Simulation summary

Task: estimate the HSE06 result for a neutral missing magnesium atom in Mg-Sc-Ni compound Mg2Sc3Ni3 (space group P63/mcm, No. 193) (32-atom cell).
Answer: density of states within about 0.4 eV of the Fermi level 0.593 states/eV per atom

Q: What does SOGGA give for a (101) film of PtTe (about 14 Å thick)?
A: The work function is 4.69 eV.

Q: What does r²SCAN give for a substitutional magnesium impurity (12-fold site) in Cr (space group Pm-3n, No. 223) (12.5% Mg)?
A: The density of states within about 0.4 eV of the Fermi level is 0.710 states/eV per atom.

Q: What does PBEsol give for the (100) facet of Mn-Co-Ga compound MnCo5Ga2 (space group I4/mmm, No. 139) (10.0 Å film)?
A: The density of states within about 0.2 eV of the Fermi level is 0.849 states/eV per atom, the spin polarisation near the Fermi level is -30.69 % and the largest spin moment on one atom is 3.360 μB.

Q: What does r²SCAN give for Se substituting for O (site 2 of 3) in CsLi2H3O3 (space group P21/m) (1 in 12) (remark: doubtful)?
A: The lattice constant a is 6.464 Å.

Task: estimate the SevenNet-0 (machine-learned potential) result for TiNbFe4 (space group P-3m1).
Answer: volume 12.8 Å³/atom

Task: estimate the r²SCAN result for S substituting for Te (site 2 of 2) in La8Bi3Te4Se (space group R-3m) (1 in 8).
Answer: lattice constant a 9.177 Å, lattice constant c 22.37 Å, mean distance from the doped site to its 6 nearest neighbours 3.053 Å and change in volume per atom -1.720 %

Task: estimate the HSE06 result for a neutral ruthenium antisite on the nickel site in Ru-Ni-Al compound Ru3NiAl4 (space group I4/mmm, No. 139) (32-atom cell).
Answer: density of states within about 0.4 eV of the Fermi level 0.386 states/eV per atom

Task: estimate the PBEsol result for a neutral interstitial nitrogen atom in BaAg3Sb2 (barium silver antimonide) (space group P-1, No. 2) (24-atom cell, from the pure elements).
Answer: formation energy 1.18 eV

Task: estimate the r²SCAN result for LaCoPb2Si (lanthanum cobalt lead silicide) (space group Fmm2, No. 42).
Answer: density of states within about 0.4 eV of the Fermi level 0.392 states/eV per atom, shear modulus (Hill average) 38.77 GPa, Young's modulus (Hill average) 99.39 GPa, Poisson's ratio (Hill average) 0.282, longitudinal speed of sound in a polycrystal 3.714 km/s and transverse speed of sound in a polycrystal 2.047 km/s

Q: What does HSE06 give for a (010)-oriented Sr2N2Cl surface (space group C2/c, No. 15) (4.1 Å film) (remark: doubtful)?
A: The computed smallest direct gap is 0.401 eV.

Q: What does HSE06 give for cadmium incorporated on the aluminum sublattice (next to 8 Al and 4 Ta) in Ti-Ta-Ni-Al compound TiTaNiAl5 (space group P4/mmm, No. 123) (1 in 20) (remark: doubtful)?
A: The net spin moment of the cell is 10.6 μB.

Task: estimate the r²SCAN+rVV10 result for Sr2CoTeO6 (space group P21/c).
Answer: largest spin moment on one atom 2.634 μB
Experiment gives it an ordered moment of 2.15 μB (for Co, 2.9 K, neutron powder diffraction).

Q: What does mBEEF give for TaTi7N4 (tantalum titanium nitride) (space group Imma, No. 74) (middle pair) (remark: doubtful: it includes the strain energy of another functional's geometry)?
A: The interaction energy of the pair (negative for attraction) is 0.065 eV.

Task: estimate the HSE06 result for a (010)-oriented Ta4CN surface (space group C2/m, No. 12) (7.7 Å film).
Answer: computed band gap 0.00 eV

Task: estimate the HSE06 result for the (100) facet of BaI4 (barium iodide) (space group P-1, No. 2) (17.2 Å film).
Answer: surface energy 0.11 J/m2

Task: estimate the PBEsol result for a neutral missing tin atom in La-Ni-Sn compound La6NiSn2 (space group P31m, No. 157) (27-atom cell).
Answer: density of states within about 0.4 eV of the Fermi level 1.245 states/eV per atom

Q: What does HSEsol give for Zn substituting for Tl (site 2 of 2) in NaTl3Cu4Te2O12 (space group C2/m) (1 in 6) (remark: not the ground state)?
A: The computed widest gap near the Fermi level is 2.442 eV, the computed gap between filled and empty levels is 0.041 eV, the net spin moment of the cell is 7 μB and the largest spin moment on one atom is 0.721 μB.

Task: estimate the PET-OMAD-S (machine-learned potential) result for a neutral lanthanum self-interstitial in La-Pd-In compound LaPd3In2 (space group P63/mmc, No. 194) (36-atom cell, from the pure elements).
Answer: formation energy 1.53 eV

Task: estimate the HISS result for platinum incorporated on the palladium sublattice in B20 PdAl (1 in 16).
Answer: density of states within about 0.4 eV of the Fermi level 0.219 states/eV per atom

Q: What does r²SCAN give for hafnium incorporated on the titanium sublattice in Ti-Pt-Cu compound TiPtCu4 (space group F-43m, No. 216) (1 in 4)?
A: The lattice constant a is 6.747 Å, the mean distance from the doped site to its 16 nearest neighbours is 2.847 Å and the change in volume per atom is 1.199 %.

Q: What does HISS give for a (010)-oriented Rb2HOBr surface (space group P21/m, No. 11) (4.4 Å film)?
A: The electron affinity is 1.22 eV.

Q: What does HSE06+D3(BJ) give for a sheet of ZnRe2O8 (zinc rhenium oxide) (space group P-3m1, No. 164) (1 layer)?
A: The electron affinity is 4.40 eV.

Task: estimate the r²SCAN result for SbAsSe4 (space group Cm).
Answer: hole mass (harmonic mean over directions) 0.261 m_e

Q: What does r²SCAN give for the (001) facet of YWN3 (yttrium tungsten nitride) (space group Cmcm, No. 63) (12.0 Å film)?
A: The ionization potential is 6.61 eV.

Q: What does SevenNet-0 (machine-learned potential) give for Sc4Co3RuC8 (scandium cobalt ruthenium carbide) (space group I-42m, No. 121)?
A: The formation energy is -0.38 eV/atom.

Task: estimate the r²SCAN+SOC result for chlorine incorporated on the tellurium sublattice in Sc3Sb2Te (space group P63/mmc, No. 194) (1 in 6).
Answer: density of states within about 0.4 eV of the Fermi level 0.459 states/eV per atom

Q: What does PBEsol give for Sn substituting for In (site 1 of 2) in Sc4NiIn3 (space group P4/mmm) (1 in 12) (remark: doubtful)?
A: The net spin moment of the cell is 3.159 μB.

Task: estimate the HISS result for the (0001) facet of Ti-Ta-Mo compound Ti6Ta2Mo (space group P-3, No. 147) (11.2 Å film) (remark: doubtful: it includes the strain energy of another functional's geometry).
Answer: surface energy 2.78 J/m2

Task: estimate the PBEsol result for the (100) surface of Ce2Pd2Cd (space group P4/mbm) (11.5 Å film).
Answer: magnetic moment 0.28 μB/atom

Task: estimate the r²SCAN+rVV10 result for the (11-20) facet of ZrTiC2 (zirconium titanium carbide) (space group R-3m, No. 166) (6.4 Å film).
Answer: density of states within about 0.2 eV of the Fermi level 0.169 states/eV per atom

Q: What does r²SCAN give for a neutral missing sulfur atom in Y8GeSe3S3 (space group R-3m, No. 166) (30-atom cell)?
A: The density of states within about 0.4 eV of the Fermi level is 0.458 states/eV per atom.